First-principles data

* Sr3NiSb2O9 [P-3m1]: PET-OMat-S (machine-learned potential) cell volume per atom 13.2 Å^3/atom
* Sc<sub>2</sub>TiC<sub>2</sub> [C2/m]: PET-OMat-S (machine-learned potential) cell volume per atom 14.6 Å^3/atom
* Cu<sub>2</sub>ZnSnSe<sub>2</sub>Te<sub>2</sub> [C2]: r²SCAN cell volume per atom 25.8 Å^3/atom
* BaPdRuGe<sub>2</sub> [I-4m2]: MACE-MPA-0 (machine-learned potential) cell volume per atom 22.2 Å^3/atom
* Ta4ZnPbC2 [P-6m2]: PET-OMAD-S (machine-learned potential) cell volume per atom 14.9 Å^3/atom
* VO [P6<sub>3</sub>mc]: r²SCAN cell volume per atom 10.1 Å^3/atom; vs measured: VO (Fm-3m): volume = 8.74 Å³/atom (diffraction)
* TiCo4Pt [F-43m], -1.5% biaxial strain in the (111) plane: LDA cell volume per atom 11.3 Å^3/atom
* Pd<sub>2</sub>FeCo [Imm2]: LDA cell volume per atom 12.6 Å^3/atom